DFT results

Formula; Space group; System; measured; Method; Remark; Average volume per atom [A^3/atom]
tetragonal SiS2; I-42d; -0.8% biaxial strain in the (001) plane; unstrained SiS2 (I-42d): volume = 21.34 Å³/atom (diffraction); MS-PBEl; -; 23.3
intermetallic NiCu3; Pmmm; -; -; EAM (force field); -; 11.7
intermetallic TiAu2; I4/mmm; -; volume = 16.74 Å³/atom (diffraction); r2SCAN+rVV10; -; 16.6
Ba2MgIn3; Cm; at 2 GPa; -; N12; -; 30.0
rhombohedral graphite (carbon); R-3m; -; volume = 8.74 Å³/atom (diffraction); DFT-LDA; -; 8.6
ScNi3B2 (scandium nickel boride); P6/mmm; -; -; r2SCAN-L; -; 10.4
Rb3Ag3Sb2 (rubidium silver antimonide); R-3m; -; -; r2SCAN+SOC; -; 33.9
Pb2Sn2HgSe5 (lead tin mercury selenide); Cm; -; -; r2SCAN meta-GGA; -; 28.5
Mg2W3O8 (magnesium tungsten oxide); P6_3mc; -; -; HISS; doubtful: the cells may differ in a second way, such as a distortion that only some of them made, so their differences needn't come from the stated change; 11.4
monoclinic As2Se3; P21/c; -; volume = 25.93 Å³/atom (diffraction); rVV10; -; 26.7
intermetallic Y2Pt3PdAl2; P3m1; -; -; PET-OMAD-S (machine-learned potential); -; 18.3
Be3ZnSe4 (beryllium zinc selenide); P-43m; at a pressure of 10 GPa; -; DFT (PBEsol); -; 16.4
Y4Sn2N (yttrium tin nitride); I4/mmm; -; -; optB86b-vdW; -; 24.7
K5H4I; Immm; -; -; DFT (PBEsol); -; 27.7
AlAsSnSe; P3m1; -; -; rVV10; -; 28.0
SrMg2Se3; Immm; -; -; r2SCAN meta-GGA; -; 24.1